Computed values

| Crystal | Space group | Functional | Rigidity modulus [GPa] | Elastic modulus [GPa] | expt. |
|---|---|---|---|---|---|
| BaThN2 | P63/mmc | r²SCAN | 50 | 132 | - |
| BaAu2O4 | I41/a | r²SCAN | 34 | 92 | - |
| BeLi2O2 | Pbcn, orthorhombic | r²SCAN | 75 | 183 | - |
| potassium tribromide | Pnnm, orthorhombic | r2SCAN+rVV10 | 2.8 | 7.7 | - |
| Ga7Zn2Pd4Li5 | P-3m1, trigonal | r²SCAN | 31 | 83 | - |
| potassium bicarbonate | P1, triclinic | r²SCAN | 11.4 | 29.6 | - |
| Co4GdB4 | P42/nmc, tetragonal | r²SCAN | 113.2 | 293 | - |
| Ca2AcHF6 | Imm2 | r²SCAN | 47.8 | 123 | - |
| epsilon-SnAg3 | - | r²SCAN | 26 | 72 | Young's modulus = 75 GPa (nanoindentation) |
| lithium disilicate | Pbcn, orthorhombic | r²SCAN | 51 | 125 | Li2Si2O5 (amorphous): shear modulus = 30 GPa, Young's modulus = 81.1 GPa |
| BeCuPd2 | Fm-3m, cubic | PBEsol | 63 | 171 | - |
| SrLa4Ti4O15 | P321 | PBEsol | 70 | 184 | - |
| Pa5SiSb3 | P63/mcm, hexagonal | r2SCAN+rVV10 | 69.7 | 173 | - |
| Au2PdO4 | I41/a, tetragonal | r²SCAN | 48 | 131 | - |
| CuCaSb | P63/mmc, hexagonal | r²SCAN | 39 | 96 | - |
| Cu2LaNaAs2 | Pnnm, orthorhombic | r²SCAN | 43 | 106 | - |
| δ-hafnium nitride | - | r²SCAN | 164.3 | 413 | shear modulus = 202 GPa (cubic), Young's modulus = 411 GPa (rock salt) |
| UTm2O6 | Immm, orthorhombic | r²SCAN | 85 | 224 | - |
| BaSn(BO3)2 | Pa-3 | r2SCAN+rVV10 | 48.9 | 130 | - |
| Y3AlS6 | R3 | r²SCAN | 31.1 | 82.5 | - |
| Ru3UC | Pm-3m, cubic | PBEsol | 77 | 212 | - |
| Al5Ni3Mo4B4 | Pmm2, orthorhombic | r²SCAN | 120.4 | 303 | - |
| Ga5Ni7 | Immm, orthorhombic | r²SCAN | 56 | 153 | - |
| GeF3 | P21, monoclinic | r²SCAN | 13 | 30 | - |
| DyS | Fm-3m | r²SCAN | 49 | 128 | - |
| Ti3MgN4 | R-3m, rhombohedral | r²SCAN | 183.3 | 443 | - |
| Ba2Sr2Ti3GeO12 | Pn-3m | r²SCAN | 106 | 260 | - |
| Li2CN2 | I4/mmm | r²SCAN | 15.5 | 42.3 | - |
| zinc-blende boron arsenide | - | r²SCAN | 137 | 310 | shear modulus = 128 GPa (zinc blende, single crystal, from measured elastic constants), Young's modulus = 388 GPa (cubic, single crystal) |
| Pt2ThSi2 | P4/nmm, tetragonal | r²SCAN | 72 | 192 | - |
| Tl4Sn2SiO3(PO4)2 | P21 | r2SCAN+rVV10 | 8.4 | 22.6 | - |
| ScI3Cl6 | R-3, rhombohedral | r2SCAN+rVV10 | 7 | 18.5 | - |